Simulation summary

PET-OMAD-S (machine-learned potential) run on Pb₄C₃Ge (Cm, monoclinic) finished: atomic volume = 20.1 Å³/atom
PBEsol run on rutile TiO2 (P42/mnm) finished: atomic volume = 10.4 Å³/atom; vs measured: volume 10.38 Å³/atom (diffraction)
LDA run on MoSSe (P3̄m1, trigonal) finished: atomic volume = 18.2 Å³/atom
MACE-MPA-0 (machine-learned potential) run on Bi₂CrO₆ (I4̄2m, tetragonal) finished: atomic volume = 15.4 Å³/atom
AM05 run on HfSnS4 (Cmmm) finished: atomic volume = 22.7 Å³/atom
MACE-MPA-0 (machine-learned potential) run on FeNbS4 (Cmmm) finished: atomic volume = 17.7 Å³/atom
PBEsol+D3(BJ) run on elpasolite CLLC (Fm3̄m, cubic), under 2 GPa pressure finished: atomic volume = 26.5 Å³/atom
PET-MAD-S 1.6 (machine-learned potential) run on Li₇TaO₆ (R3, rhombohedral) finished: atomic volume = 9.1 Å³/atom
rigid-ion Morse (force field) run on Ba2TiSnO6 (P4/mmm), +3% uniaxial strain along [001] finished: atomic volume = 13.6 Å³/atom
PBE run on Sn₂SbTaO₆ (I4/m, tetragonal) finished: atomic volume = 14.7 Å³/atom
r2SCAN run on Ba₂BiTaO₆ (P4/mmm, tetragonal) finished: atomic volume = 15.9 Å³/atom
PBE+D3(BJ) run on W2SSe3 (P-3m1) finished: atomic volume = 19.2 Å³/atom